Calculated properties

Crystal; Space group; System; experimental value; Functional; Remark; Result
MgFeIr2; Fm-3m, #225; -; -; GGA-PBEsol; -; "a-axis length 6.032 Å; mass per unit volume 14.06 g cm⁻³; mean NN distance 2.612 Å"
SrVO3; P2_1/m, #11; -; -; GGA-PBEsol; -; "a-axis length 5.811 Å; lattice parameter b 3.961 Å; cell length c 6.921 Å; mass per unit volume 4.162 g cm⁻³; mean NN distance 1.913 Å; angle between the a and c axes of the conventional cell 110.8 °"
Ba2RuFeO6; Fm-3m, #225; +0.75% axial strain in the [111] direction; -; r2SCAN meta-GGA; -; "a-axis length 8.046 Å; mass per unit volume 6.729 g cm⁻³; mean NN distance 2.159 Å; shortest Ba nearest-neighbour distance 2.836 Å; longest center-to-vertex distance in the Ba coordination polyhedron 2.855 Å; average Poisson strain -0.177 %"
Pd2CuGa; P4/mmm, #123; ε_biax = +0.8% in the (001) plane; -; r2SCAN meta-GGA; -; "a-axis length 4.015 Å; cell length c 3.428 Å; mass per unit volume 10.40 g cm⁻³; mean NN distance 2.640 Å; shortest Pd nearest-neighbour distance 2.640 Å; longest center-to-vertex distance in the Pd coordination polyhedron 2.839 Å"
FeCo3Ni3; Cm, #8; -; -; GGA-PBEsol; -; "a-axis length 10.79 Å; lattice parameter b 2.445 Å; cell length c 6.039 Å; mass per unit volume 9.220 g cm⁻³; mean NN distance 2.441 Å; angle between the a and c axes of the conventional cell 112.5 °"
LaInHgS3; Cmcm, #63; +0.5% axial strain in the [100] direction; -; r2SCAN meta-GGA; -; "a-axis length 4.300 Å; lattice parameter b 14.75 Å; cell length c 10.76 Å; mass per unit volume 5.359 g cm⁻³; mean NN distance 2.593 Å; shortest In nearest-neighbour distance 2.776 Å"
La2VNiO6; R-3; +1% biaxial strain in the (0001) plane; -; r2SCAN meta-GGA; not the ground state; "a-axis length 5.626 Å; cell length c 13.05 Å; mass per unit volume 6.730 g cm⁻³; mean NN distance 2.046 Å; shortest La nearest-neighbour distance 2.422 Å; longest center-to-vertex distance in the La coordination polyhedron 2.422 Å"
Sc5IrIn4; P4/mmm; +1% biaxial strain in the (001) plane; -; r2SCAN meta-GGA; -; "a-axis length 3.244 Å; cell length c 20.34 Å; mass per unit volume 6.797 g cm⁻³; mean NN distance 3.021 Å; shortest In nearest-neighbour distance 3.112 Å; longest center-to-vertex distance in the In coordination polyhedron 3.244 Å"
TiSn3S7Te; P3m1, #156; +1.2% axial strain in the [11-20] direction; -; r²SCAN+rVV10; -; "a-axis length 3.653 Å; cell length c 24.07 Å; mass per unit volume 4.476 g cm⁻³; mean NN distance 2.567 Å; shortest Te nearest-neighbour distance 2.894 Å; longest center-to-vertex distance in the Te coordination polyhedron 2.899 Å"
Pb2SnZnS4; Pm; at 2 GPa; -; HSE06 hybrid DFT; -; "a-axis length 6.988 Å; lattice parameter b 3.754 Å; cell length c 8.417 Å; mass per unit volume 5.731 g cm⁻³; mean NN distance 2.489 Å; shortest Pb nearest-neighbour distance 2.665 Å"
C7H4NiO2S7; C2/c, #15; -; -; r²SCAN+D3(BJ); -; "a-axis length 11.82 Å; lattice parameter b 15.83 Å; cell length c 8.240 Å; mass per unit volume 2.140 g cm⁻³; mean NN distance 1.444 Å; angle between the a and c axes of the conventional cell 125.7 °"
AgAlS2; Fdd2, #43; -; AgAlS2 (chalcopyrite, I-42d): density 3.94 g/cm³; GGA-PBEsol; -; "a-axis length 7.958 Å; lattice parameter b 7.959 Å; cell length c 10.44 Å; mass per unit volume 3.995 g cm⁻³; mean NN distance 2.324 Å"
Sr2FeCrSe6; Fm-3m, #225; at p = 2 GPa; -; GGA-PBEsol; -; "a-axis length 9.611 Å; mass per unit volume 5.663 g cm⁻³; mean NN distance 2.593 Å; shortest Cr nearest-neighbour distance 2.418 Å; longest center-to-vertex distance in the Cr coordination polyhedron 2.418 Å; relative volume variation -3.005 %"
C18H8N4O2; C2/m, #12; at p = 2 GPa; C18H8N4O2 (C2/m): a = 10.591, b = 16.035, c = 3.802 Å (296 K, X-ray diffraction, on the paper's own axes); HSE06+D3; -; "a-axis length 10.12 Å; lattice parameter b 15.71 Å; cell length c 3.616 Å; mass per unit volume 1.809 g cm⁻³; mean NN distance 1.198 Å; shortest C nearest-neighbour distance 1.081 Å"
MgCdS2; P-4m2, #115; -; -; HSE06 hybrid DFT; -; "a-axis length 4.091 Å; cell length c 11.49 Å; mass per unit volume 3.469 g cm⁻³; mean NN distance 2.488 Å"
Ba3Ga2O6; I4/mmm, #139; at p = 5 GPa; -; r2SCAN meta-GGA; -; "a-axis length 3.915 Å; cell length c 21.32 Å; mass per unit volume 6.582 g cm⁻³; mean NN distance 2.134 Å; shortest Ba nearest-neighbour distance 2.654 Å; longest center-to-vertex distance in the Ba coordination polyhedron 2.828 Å"
MgGeO3 ilmenite; -; -; a = 4.936, c = 13.76 Å (ilmenite, high-pressure form), density 4.97 g/cm³ (ilmenite); HSE06 hybrid DFT; -; "a-axis length 4.936 Å; cell length c 13.74 Å; mass per unit volume 4.981 g cm⁻³; mean NN distance 1.891 Å; shortest O nearest-neighbour distance 1.859 Å; longest center-to-vertex distance in the O coordination polyhedron 2.177 Å"
C5H4N2O2; P2_1/m, #11; at p = 4 GPa; C5H4N2O2 (P21/m): a = 6.008, b = 6.352, c = 7.483 Å (single crystal, 293 K, single-crystal X-ray diffraction, on the paper's own axes); r²SCAN+D3(BJ); -; "a-axis length 5.634 Å; lattice parameter b 5.510 Å; cell length c 7.311 Å; mass per unit volume 1.942 g cm⁻³; mean NN distance 1.156 Å; shortest C nearest-neighbour distance 1.072 Å"
GdYAs2; R-3m; -; -; GGA-PBEsol; -; "a-axis length 4.086 Å; cell length c 20.02 Å; mass per unit volume 6.817 g cm⁻³; mean NN distance 2.886 Å"
LaCe2Sn3Bi6; C2/m; +1% uniaxial strain along [010]; -; r2SCAN meta-GGA; -; "a-axis length 11.68 Å; lattice parameter b 7.166 Å; cell length c 8.430 Å; mass per unit volume 9.576 g cm⁻³; mean NN distance 3.364 Å; shortest La nearest-neighbour distance 3.426 Å"
SnVF5; Immm; spins ferromagnetic; -; r2SCAN meta-GGA; -; "a-axis length 3.911 Å; lattice parameter b 6.899 Å; cell length c 8.439 Å; mass per unit volume 3.861 g cm⁻³; mean NN distance 1.991 Å"
Al2Se3S2; Cm, #8; -2% axial strain in the [010] direction; -; HSE06 hybrid DFT; -; "a-axis length 10.51 Å; lattice parameter b 6.100 Å; cell length c 7.407 Å; mass per unit volume 3.474 g cm⁻³; mean NN distance 2.320 Å; shortest Se nearest-neighbour distance 2.437 Å"
Sc2HfZr3Zn6; I4mm, #107; ε_biax = +2% in the (001) plane; -; r2SCAN meta-GGA; -; "a-axis length 4.761 Å; cell length c 19.56 Å; mass per unit volume 7.000 g cm⁻³; mean NN distance 2.871 Å; shortest Zr nearest-neighbour distance 2.869 Å; longest center-to-vertex distance in the Zr coordination polyhedron 2.913 Å"
BaSrZr2O6; R3m, #160; at p = 20 GPa; -; GGA-PBEsol; -; "a-axis length 5.688 Å; cell length c 13.93 Å; mass per unit volume 6.425 g cm⁻³; relative volume variation -9.560 %"
Ti2TaNbCo4Al4; Cm, #8; ε_biax = +1.5% in the (001) plane; -; r2SCAN meta-GGA; -; "a-axis length 5.946 Å; lattice parameter b 8.635 Å; cell length c 6.701 Å; mass per unit volume 7.061 g cm⁻³; mean NN distance 2.482 Å; shortest Ta nearest-neighbour distance 2.607 Å"
Au3Mg; I4/mmm, #139; +2% axial strain in the [001] direction; -; r2SCAN meta-GGA; -; "a-axis length 4.060 Å; cell length c 8.421 Å; mass per unit volume 14.72 g cm⁻³; mean NN distance 2.871 Å; shortest Mg nearest-neighbour distance 2.871 Å; longest center-to-vertex distance in the Mg coordination polyhedron 2.924 Å"
TaCrW2C3; R3m; at 6 GPa; -; r2SCAN meta-GGA; -; "a-axis length 3.025 Å; cell length c 28.51 Å; mass per unit volume 14.04 g cm⁻³; mean NN distance 2.080 Å; shortest C nearest-neighbour distance 1.919 Å; longest center-to-vertex distance in the C coordination polyhedron 2.262 Å"
TiWNiCu; Pm, #6; -; -; r2SCAN meta-GGA; -; "a-axis length 5.624 Å; lattice parameter b 3.249 Å; cell length c 5.933 Å; mass per unit volume 10.84 g cm⁻³; mean NN distance 2.546 Å; angle between the a and c axes of the conventional cell 90.34 °"
6H-Ba3SrTa2O9; -; at p = 6 GPa; Ba3SrTa2O9 (P63/m) at ambient pressure: a = 6.078, c = 15.336 Å (diffraction); HSE06 hybrid DFT; -; "a-axis length 5.997 Å; cell length c 15.04 Å; mass per unit volume 7.130 g cm⁻³; mean NN distance 2.112 Å; shortest O nearest-neighbour distance 1.880 Å; longest center-to-vertex distance in the O coordination polyhedron 2.115 Å"
SmB5C; P4mm, #99; ε_biax = +0.5% in the (001) plane; -; GGA-PBEsol; -; "a-axis length 4.149 Å; cell length c 3.893 Å; mass per unit volume 5.364 g cm⁻³; mean NN distance 1.798 Å; shortest C nearest-neighbour distance 1.539 Å; longest center-to-vertex distance in the C coordination polyhedron 1.674 Å"
TiMo2S2Se4; P3m1, #156; -; -; r²SCAN+D3(BJ); -; "a-axis length 3.311 Å; cell length c 19.44 Å; mass per unit volume 5.575 g cm⁻³; mean NN distance 2.494 Å; shortest S nearest-neighbour distance 2.427 Å; longest center-to-vertex distance in the S coordination polyhedron 2.432 Å"
MgRuCo2C; P4/mmm, #123; ε_biax = -3% in the (001) plane; -; GGA-PBEsol; -; "a-axis length 3.662 Å; cell length c 4.023 Å; mass per unit volume 7.859 g cm⁻³; mean NN distance 2.019 Å; shortest Ru nearest-neighbour distance 2.011 Å; longest center-to-vertex distance in the Ru coordination polyhedron 2.011 Å"